First-principles data

[LDA] L12 Fe3Ga, uniaxial [001] strain of +3%, laterally clamped: DOS near EF (about ±0.2 eV) = 0.586 states/eV per atom, mean carrier speed at the Fermi energy = 2.535 10⁵ m/s, spin polarization ratio near the Fermi energy = -11.14 %, largest local magnetic moment (spin contribution) = 2.261 μ_B [experimental value: unstrained Fe3Ga (Fm-3m): ordered moment 2.18 μB (for Fe, 298 K, site D)]
[PBE] B1 lithium chloride, biaxial ε∥ = +1%, (111) plane: atomic volume = 17.4 Å³/atom [experimental value: unstrained LiCl (Fm-3m): volume 17.00 Å³/atom (diffraction)]
[PBEsol] Fe2MnNi6Pd3 (Pm), -1.5% [001] uniaxial strain: net magnetization = 1.18 μB per atom
[LDA] Br2FeGaO2, 2D sheet, cell parameters taken from FeGaO2Cl2: largest local magnetic moment (spin contribution) = 3.792 μ_B